First-principles data

stannite Ag2SnTe4Zn by r2SCAN -> lowest optical phonon frequency at Γ (imaginary shown as negative) 33.84 1/cm
tetragonal B2Ru2Tb [I4/mmm], in the unit cell of TbFe2B2 by PBEsol -> net spin moment 1.22 μB/atom
tetragonal In7NP6 [I-4m2] by r2SCAN -> hole effective mass (harmonic mean over directions) 0.146 m_0
WC-type molybdenum monophosphide, -2% biaxial strain parallel to (11-20) by PBEsol (remark: without LO-TO splitting) -> highest phonon wavenumber at q = 0 (without LO–TO splitting) 429 1/cm [measured: unstrained MoP (P-6m2): highest zone-centre phonon = 409 cm⁻¹ (single crystal, Raman at room temperature)]